First-principles data

NbMnIrAl (space group F-43m, #216), (110)-oriented surface, 8.6 Å film by HISS (remark: doubtful) => calculated band gap 0.40 eV
Hf2FeN2 (space group I4/mmm, #139) by DFT-PBEsol => calculated band gap 0.00 eV
K2TlCl3 (space group Immm, #71) by N12-SX => calculated band gap 4.97 eV
Ga3Al2N2P3 (space group Cm), (010) surface, 3.6 Å film by HISS => calculated band gap 3.59 eV
BaRh2Zn (space group R3m, #160), (11-20)-oriented surface, 6.6 Å film by rev-vdW-DF2 => calculated band gap 0.00 eV
SrNb2O6 (space group Pbam, #55) by HSE12s => calculated band gap 4.34 eV [experiment: SrNb2O6 (P21/c): band gap 4.18 eV (powder, UV-vis diffuse reflectance absorption edge)]
ordered Mg0.25Zn0.75Se0.375S0.125Te0.5 (space group Fmm2, #42) by optPBE-vdW => calculated band gap 1.07 eV
CsKC2 (space group Pnma) by DFT-HSE06 => calculated band gap 4.78 eV
In3Al2N3P2 (space group Cm, #8), (010)-oriented surface, 3.6 Å film by DFT-HSE06 => calculated band gap 2.78 eV
MoPt8 (space group I4/mmm, #139), (110)-oriented surface, 11.8 Å film by SCAN+rVV10 => calculated band gap 0.00 eV
KAg3ZrSe4 (space group P-43m, #215) by GW (G0W0 from HSE06) => calculated band gap 2.49 eV
Cr2Al3 (space group P4_132, #213), (001)-oriented surface, 6.5 Å film by DFT-r2SCAN (remark: doubtful) => calculated band gap 0.00 eV
Pd2Te (space group I4/mmm, #139), (001)-oriented surface, 16.5 Å film by DFT-r2SCAN => calculated band gap 0.00 eV
Nb3MoRu (space group Cmcm, #63) by DFT-r2SCAN => calculated band gap 0.00 eV
Sc2Cu2In (space group P4/mbm) by HISS => calculated band gap 0.00 eV
Ta2MoCo (space group P4/mmm, #123), (110)-oriented surface, 8.9 Å film by DFT-r2SCAN => calculated band gap 0.00 eV
VBiO3 (space group Pnma, #62), (100)-oriented surface, 11.2 Å film by DFT-PBEsol => calculated band gap 0.00 eV
SrSn2Te3 (space group C2/m, #12) by DFT-HSE06 => calculated band gap 1.04 eV
Mo3PdSe8 (space group R-3, #148) by DFT-HSE06 => calculated band gap 0.00 eV
Ba2Mg5Ag5 (space group Pmmm, #47) by BEEF-vdW => calculated band gap 0.00 eV
IrSb2 (space group P2_1/c, #14), (010)-oriented surface, 13.1 Å film by DFT-HSE06 => calculated band gap 0.25 eV [experiment: bulk IrSb2 (P21/c): band gap 0.98 eV (polycrystal, from high-temperature transport measurements)]
Y6CoCu5 (space group Immm) by HSE12 => calculated band gap 0.00 eV
ordered ScAl0.5In0.5Se3 (space group Cm, #8) by rev-vdW-DF2 => calculated band gap 0.51 eV
Pd2Ni6N (space group Fm-3m, #225) by BLYP => calculated band gap 0.00 eV